Task: estimate the HSE06+D3 result for tetragonal LaOCl (space group P4/nmm, No. 129).
Answer: lattice parameter a 4.068 Å and lattice parameter c 6.807 Å
In experiments on it, a = 4.121, c = 6.88 Å (301 K, X-ray powder diffraction).

Task: estimate the optB88-vdW result for perovskite CoKF₃.
Answer: ΔH_f -2.42 eV/atom

Task: estimate the MS2 result for spinel Cr₂HgS₄.
Answer: ΔH_f -0.79 eV/atom

Task: estimate the r2SCAN+D3 result for B1 CdO.
Answer: ν_TO(Γ) 274 cm-1
Experimentally, CdO (Fm-3m) has a zone-centre TO phonon of 32.5 meV.

Q: What does r2SCAN+D3 give for NbCuCs₂Se₄ (space group Fddd, No. 70)?
A: The mean atomic volume is 33.1 Å³ per atom.
As measured, NbCuCs2Se4 (Fddd) has a volume of 33.39 Å³/atom (293 K, diffraction).

Q: What does HSE06+D3 give for Nb4AlC3 (space group P63/mmc)?
A: The mean atomic volume is 12.3 Å³ per atom.

Task: estimate the GLLB-SC result for cubic ZrBaO₃ (space group Pm3̄m, No. 221) (structure relaxed at the r²SCAN level).
Answer: calculated VBM–CBM gap 6.17 eV
As measured, it has a band gap of 5.3 eV (cubic perovskite).

Q: What does r²SCAN give for NaGe₃P₃ (space group Pmc2₁, No. 26)?
A: The cohesive energy per atom is 3.49 eV/atom.

Q: What does LDA give for wurtz-stannite GaCd₂AgS₄?
A: The calculated smallest direct band-gap energy E_g,dir is 0.98 eV.
Measurements on GaCd2AgS4 (Pmn21) find an optical gap of 2.15 eV (orthorhombic, 300 K).

Task: estimate the HSE06+D3 result for SnCoCu₂S₄ (space group I4̄2m, No. 121) (remark: D3 may have made this false; without LO-TO splitting).
Answer: top zone-centre optical mode 375 cm-1

Task: estimate the GGA-PBE result for Mo₃Mn₂O₈ (space group P6₃mc, No. 186).
Answer: ΔH_f -1.79 eV/atom

Q: What does r2SCANh give for H₃PO₄ (space group P2₁/c, No. 14)?
A: The calculated VBM–CBM gap is 7.66 eV.

Task: estimate the vdW-DF-cx result for Fe₄CaSb₁₂ skutterudite.
Answer: spin moment at the Fe site 0.55 μB

Q: What does r2SCAN+rVV10 give for ScGdS₃ (space group Pnma, No. 62)?
A: The lattice parameter a is 7.047 Å, the cell parameter along the b axis is 9.473 Å and the lattice parameter c is 6.381 Å.
Measurements on ScGdS3 (Pnma) find a = 7.036, b = 9.457, c = 6.383 Å (diffraction, on the paper's own axes).

Task: estimate the r²SCAN result for Ti₄AlN₃ MAX phase (remark: without LO-TO splitting).
Answer: top zone-centre optical mode 613 cm-1
In experiments on Ti4AlN3 (P63/mmc), the highest zone-centre phonon is 592 cm⁻¹ (300 K, Raman scattering).

Q: What does PBE0 give for Mg3(BO3)2 (space group Pnnm)?
A: The mean atomic volume is 9.3 Å³ per atom.
Experiment gives it a volume of 9.29 Å³/atom (diffraction).

Q: What does revPBE give for AlGdO₃ perovskite (space group Pnma, No. 62)?
A: The spin moment at the Gd site is 6.81 μB.
Measurements on it find an ordered moment of 6.1 μB (for Gd, below 0.83 of the Néel temperature, neutron diffraction).

Task: estimate the HSE06+D3 result for hexagonal GaInO₃.
Answer: lattice parameter a 3.297 Å and lattice parameter c 11.964 Å
In the lab, it shows a = 3.31, c = 12.039 Å (diffraction).

Task: estimate the r²SCAN result for Au₂Nb (space group P6/mmm, No. 191).
Answer: ΔH_f -0.16 eV/atom

Task: estimate the revTPSS result for Ni4B3 (space group Pnma).
Answer: mean atomic volume 8.1 Å³ per atom
Experimentally, Ni4B3 (Pnma) has a volume of 8.36 Å³/atom (diffraction).

Task: estimate the r2SCAN+U+rVV10 with independent particles and G0W0's gap result for lawrencite (FeCl₂) (r2SCAN+U+rVV10 relaxed structure) (remark: at long wavelengths).
Answer: RI 1.97 and refractive index anisotropy (Δn) 0.0979
As measured, it has a refractive index of 1.567 (at 589 nm, 298 K).

Task: estimate the BLYP result for calcite-type VBO₃.
Answer: ΔH_f -2.44 eV/atom

Task: estimate the BLYP result for Tl₂O (space group R3̄m, No. 166) (remark: it relaxed far from the starting structure).
Answer: ΔH_f -0.66 eV/atom
When it is measured, the formation enthalpy is -179 kJ/mol.

Q: What does HSE give for huntite-type GdFe₃B₄O₁₂?
A: The lattice parameter a is 9.551 Å and the lattice parameter c is 7.610 Å.
Experimentally, it has a = 9.52, c = 7.544 Å (297 K, diffraction).

Q: What does vdW-DF-cx give for LiF (space group Fm-3m)?
A: The ν_TO(Γ) is 313 cm-1.
As measured, LiF (Fm-3m) has a zone-centre TO phonon of 307 cm⁻¹ (cubic).

Task: estimate the PBE0 result for In₂Ag₂GeSe₆ (space group Cc, No. 9) (at the r2SCAN+rVV10 geometry).
Answer: calculated smallest direct band-gap energy E_g,dir 1.99 eV
Experimentally, it has a band gap of 1.62 eV (100 K, optical absorption edge).

Task: estimate the rev-vdW-DF2 result for CuP₂ (space group P2₁/c, No. 14).
Answer: mean atomic volume 16.1 Å³ per atom
Measurements on it find a volume of 16.14 Å³/atom (diffraction).

Q: What does BLYP give for Ca₂N (space group R3̄m, No. 166)?
A: The lattice parameter a is 3.635 Å and the lattice parameter c is 19.374 Å.
Measurements on it find a = 3.627, c = 18.972 Å (298 K, diffraction).

Task: estimate the vdW-DF-cx result for Eu3S4 (space group I-43d).
Answer: magnetic moment per atom 2.71 μB/atom

Task: estimate the BEEF-vdW result for FeBaSi₄O₁₀ (space group P4/ncc, No. 130).
Answer: elastic tensor component C33 91.2 GPa, elastic tensor component C44 17.5 GPa and elastic tensor component C66 39.2 GPa

Task: estimate the AFQMC result for cubic BaF₂ (space group Fm3̄m, No. 225) (structure relaxed at the r²SCAN level).
Answer: cohesive energy per atom 5.36 eV/atom
Measurements on it find a cohesive energy of 366.7 kcal/mol.

Task: estimate the GGA-PBEsol result for rutile MnF₂.
Answer: P-wave velocity 5.72 km/s, transverse elastic wave velocity 2.62 km/s and T_D 365 K
Measurements on it find a longitudinal speed of sound of 5.742 km/s (rutile, 293 K, Hill average of single-crystal constants, pulse ultrasonic), a transverse speed of sound of 2.764 km/s (rutile, 293 K, Hill average of single-crystal constants, pulse ultrasonic) and a Debye temperature of 367 K (rutile type, derived from elastic constants).